According to HSE06, BiIn3S6 (space group P2_1/m) has a computed min. direct gap of 2.38 eV and a computed band gap including spin-orbit coupling of 1.97 eV.
When Ba3Lu4O9 (R3) is measured, the band gap is 5.64 eV (powder, diffuse reflectance). At the HSE06 level, Ba3Lu4O9 (space group R32) shows a computed min. direct gap of 4.70 eV.
At the HSE06 level, Ba3SrZrW3O6N6 (space group Cc) shows a computed min. direct gap of 3.15 eV and a computed band gap including spin-orbit coupling of 1.75 eV.
At the r2SCAN level, BaTb2O4 (space group C2/m) (no spin) (remark: 4f levels left out) shows a computed min. direct gap of 3.69 eV.
According to r2SCAN, TiTaO3(PO4) (space group Pc) has a computed min. direct gap of 3.17 eV.
According to HSE06, Ho2Zn(SO4)2(TeO3)2 (space group P-1) (remark: 4f levels left out) has a computed min. direct gap of 5.99 eV and a computed band gap including spin-orbit coupling of 5.81 eV.
At the r2SCAN level, CuAl3P2Se2 (space group P-4m2) shows a computed min. direct gap of 1.22 eV.
According to HSE06+D3, WBSe2S (space group R3m) has a computed min. direct gap of 2.64 eV, a computed band gap including spin-orbit coupling of 1.53 eV, a density ρ of 7.66 g/cm3 and a decomposition energy ΔEd (compound minus competing phases) of 48 meV/atom.
At the r²SCAN+rVV10 level, CuIn2VSe4 (space group C2) shows a computed min. direct gap of 0.68 eV.
At the HSE06 level, stannite Cu2CdSiTe4 shows a computed min. direct gap of 1.32 eV and a computed band gap including spin-orbit coupling of 1.07 eV.
In the lab, ZnTiO3 (R-3) shows a band gap of 3.06 eV and a density of 5.16 g/cm³. According to HSE06, ilmenite-type ZnTiO3 (space group R-3) has a computed min. direct gap of 4.88 eV, a density ρ of 5.19 g/cm3 and a decomposition energy ΔEd (compound minus competing phases) of 25 meV/atom.
In experiments on Sn2P2Se6 (Pc), the band gap is 2.0 eV (77 K). According to r2SCAN, Sn2P2Se6 (space group R-3) has a computed min. direct gap of 1.55 eV.
At the HSE06 level, NbO(AsO4) (space group P4/n) shows a computed min. direct gap of 5.03 eV and a computed band gap including spin-orbit coupling of 4.80 eV.
When In0.25Ga0.75As (alloy, F-43m) is measured, the band gap is 1.18 eV (film, strained on GaAs, optical measurement). According to r²SCAN+rVV10, InGa3As4 (space group I-42m) has a computed min. direct gap of 0.70 eV.
According to HSE06, Th2MoO5 (space group I4/m) has a computed min. direct gap of 1.45 eV.
According to HSE06, NbVO5 (space group Pnma) has a computed min. direct gap of 3.94 eV.
According to PBE0, orthorhombic CaHfO3 has a computed min. direct gap of 6.91 eV, a density ρ of 6.96 g/cm3 and a decomposition energy ΔEd (compound minus competing phases) of -34 meV/atom.
At the HSE06 level, Ba2Mg2Zn2B3As4N3 (space group P-1) shows a computed min. direct gap of 1.42 eV and a computed band gap including spin-orbit coupling of 1.32 eV.
At the HSE06 level, BaY2O4 (space group Pnma) shows a computed min. direct gap of 4.84 eV.
At the HSE06 level, RuTeS (space group Pbca) shows a computed min. direct gap of 1.36 eV.
At the HSE06 level, Fe2Ga5Al (space group C2/m) shows a computed min. direct gap of 1.49 eV.
According to r2SCAN, Y3NbO7 (space group R-3m) has a computed min. direct gap of 2.99 eV.
According to HSE06, K3H(CO3) (space group R-3c) has a computed min. direct gap of 5.66 eV.
According to HSE06, NaCuO (space group I4/mmm) has a computed min. direct gap of 2.81 eV.
Experimentally, CuAlO2 (R-3m) has a density of 5.06 g/cm³ (delafossite). At the r²SCANh level, delafossite CuAlO2 (space group R-3m) shows a computed min. direct gap of 3.67 eV, a density ρ of 5.17 g/cm3 and a decomposition energy ΔEd (compound minus competing phases) of -33 meV/atom.
According to HSE06, Hg2Mo3Br8 (space group P-1) has a computed min. direct gap of 2.78 eV.
Experiment gives AgTaO3 (perovskite type) a density of 9.244 g/cm³ (X-ray cell volume). According to HSE06, AgTaO3 (space group C2/c) has a computed min. direct gap of 3.37 eV, a computed band gap including spin-orbit coupling of 3.34 eV, a density ρ of 7.58 g/cm3 and a decomposition energy ΔEd (compound minus competing phases) of -21 meV/atom.
As measured, DyVO4 (I41/amd) has a band gap of 3.72 eV (powder, diffuse reflectance). According to HSE06, DyVO4 (space group I41/a) (remark: 4f levels left out) has a computed min. direct gap of 4.36 eV.
According to HSE06, Rb2HfO2(O2) (space group C2/c) has a computed min. direct gap of 5.46 eV.
At the HSE06 level, CaAl2C2 (space group P-3m1) shows a computed min. direct gap of 2.78 eV.
According to HSE06, Mg3Sc2GeS4 (space group C2/m) has a computed min. direct gap of 0.75 eV and a computed band gap including spin-orbit coupling of 0.74 eV.
According to HSE06, Rb3GdSc2O6 (space group P6_322) has a computed min. direct gap of 4.96 eV and a computed band gap including spin-orbit coupling of 4.93 eV.